Computed values

[LDA] Hf3MoN4 [Pmn21]: volume per atom = 11 Å^3/atom
[GGA-PBE] ScGaN2 [P-4m2]: density = 4.476 g cm⁻³, ⟨d_NN⟩ = 2.029 Å, a = 3.348 Å, c-axis lattice parameter = 4.722 Å, average distance from the Sc site to its 4 nearest neighbors = 2.090 Å
[GW (G0W0 from PBE)] rock-salt LiCl, +1.6% uniaxial strain along [001], other dimensions held: theoretical bandgap energy = 9.0 eV [experiment: unstrained LiCl (rock-salt, Fm-3m): band gap 9.5 eV (approximate)]
[GGA-PBE] La2YLuO6 [Pm], +1.6% biaxial strain in the (100) plane: distance from lutetium to the furthest atom in its first coordination sphere = 2.712 Å, strain component in the direction normal to (100) = -1.686 %
[LDA] CsBa2PI2 [P-6m2], +3.38% shear strain between [0001] and [11-20]: lowest optical-branch frequency at the BZ center (negative for an imaginary mode) = 36.39 cm-1
[GFN1-xTB (tight binding)] ZrSi5N8 [I-4] (remark: doubtful: the cell is unstable against strain in DFT): elastic tensor component C44 = 74.91 GPa
[vdW-DF-cx] Pb3NbPO8 [R3m], on the lattice of Pb3VPO8: conduction-band effective mass = 0.62 m_e
[LDA] B2 RuAl, +2.4% biaxial strain in the (001) plane, other dimensions held: theoretical bandgap energy = 0.0 eV [experiment: unstrained RuAl (Pm-3m): band gap 0 eV (metallic, no gap)]